First-principles data

Calculations on In₅SnSb₃Te in P1, No. 1 with HSE06 yield a phonon MFP at 50% of cumulative κL at 300 K from the HSE06 Boltzmann transport equation of 152.0 nm and a four-phonon scattering fraction for heat-carrying phonons at 300 K (BTE, HSE06) of 14.9 %. With r²SCAN, we obtain for Ga₅As₃S₃ in Cm, No. 8 a clamped-ion permittivity ε∞ computed with the r2SCAN functional of 8.15. Experimentally, Sr2CuTeO6 (I4/m) has a volume of 12.49 Å³/atom (diffraction). Calculations on Sr2CuTeO6 in I4/m with r²SCAN+U+rVV10 yield a V/N of 12.4 A^3/atom. With r²SCAN+rVV10, we obtain for SrZnCl₄ in I4₁/a, No. 88 a r2SCAN Boltzmann-transport lattice thermal conductivity κl along the best-conducting direction at 300 K of 1.57 W/(m·K). Calculations on Ti3AsN in Cmcm with r²SCAN yield a formation energy from the elements of -1.40 eV per atom. Calculations on defect chalcopyrite zinc indium selenide with r²SCAN yield a magnetic moment per atom of 0.00 μB/atom. Calculations on GaAl2C in P63/mmc with r²SCAN yield a formation energy from the elements of -0.05 eV per atom. Calculations on the Mg₂Ni₂Sn (112̄0) surface in P3̄m1, No. 164 (spin polarization neglected) with r²SCAN+rVV10 yield an E_surf of 1.35 J m-2.